{"compound": "LaOSbZn", "space_group": "P4/nmm", "method": "r2SCAN0", "theoretical energy band gap [eV]": 1.58}
{"compound": "AlTaO4", "space_group": "Pbcn", "system": "+1% uniaxial strain along [010]", "method": "DFT (PBEsol)", "remark": "doubtful", "orientationally averaged effective hole mass (harmonic average) [m0]": 1.440}
{"compound": "CuO2Zn", "space_group": "P3m1", "method": "SevenNet-l3i5 (machine-learned potential)", "Debye temperature from elastic wave velocities [K]": 242.4}
{"compound": "GeO7SiY2", "space_group": "Cm", "method": "r2SCAN meta-GGA", "theoretical energy band gap [eV]": 5.14}
{"compound": "FeMnNi9Pt", "space_group": "P4mm", "method": "MACE-MPA-0 (machine-learned potential)", "formation energy [eV per atom]": -0.09}
{"compound": "Co2IrPd2Si5", "space_group": "P4mm", "system": "under 9 GPa", "method": "MACE-MPA-0 (machine-learned potential)", "remark": "doubtful: it relaxed to a cell whose proportions differ from the given one's by over 8%", "cell volume per atom [Å3/atom]": 12.1}
{"compound": "ordered Ge0.5Si0.5O2", "space_group": "P-42_1m", "method": "DFT (PBEsol)", "softest optical mode frequency at q = 0 (negative if unstable) [1/cm]": 185.5, "average ε∞": 3.892, "mean long-wavelength refractive index": 1.973, "birefringence Δn (ne − no)": 0.070}
{"compound": "B2 CoFe", "space_group": "Pm-3m", "system": "-1.2% biaxial strain in the (001) plane", "method": "DFT (PBE)", "total magnetic moment per atom [Bohr magnetons per atom]": 2.22, "experiment": "unstrained CoFe (Pm-3m): saturation moment per atom 2.42 μB (ordered alloy)"}
{"compound": "LiNa5S6", "space_group": "Amm2", "method": "PET-OMat-S (machine-learned potential)", "cell volume per atom [Å3/atom]": 22.0}
{"compound": "δ-TaN", "space_group": "Fm-3m", "method": "PET-OMat-S (machine-learned potential)", "bulk modulus B [GPa]": 297, "experiment": "TaN (P-6m2): bulk modulus 369 GPa (powder, synchrotron XRD in a diamond anvil cell to 41 GPa)"}
{"compound": "O5VW", "space_group": "I4mm", "method": "DFT (PBEsol)", "cell volume per atom [Å3/atom]": 16.5}
{"compound": "CGaGeV", "space_group": "P3m1", "system": "under 3 GPa", "method": "PET-OMat-S (machine-learned potential)", "cell volume per atom [Å3/atom]": 15.0}